{"formula": "CoPd", "sg": "No. 166", "xc": "AM05", "remark": "not the ground state", "computed band gap [eV]": 0.00, "lab value": "Pd0.5Co0.5 (alloy): band gap 0 eV (metallic, no gap)"}
{"formula": "SnMgN2", "sg": "No. 156", "xc": "HSEsol", "computed band gap [eV]": 0.66, "lab value": "SnMgN2 (alloy, Fm-3m): band gap 2.3 eV"}
{"formula": "ordered Hg3P0.5As1.5", "sg": "No. 166", "xc": "DFT (r2SCAN)", "computed band gap [eV]": 0.00}
{"formula": "NbTaK2O6", "sg": "No. 225", "xc": "DFT (PBEsol)", "computed band gap [eV]": 1.81, "lab value": "KTa0.5Nb0.5O3 (alloy): band gap 3.6 eV"}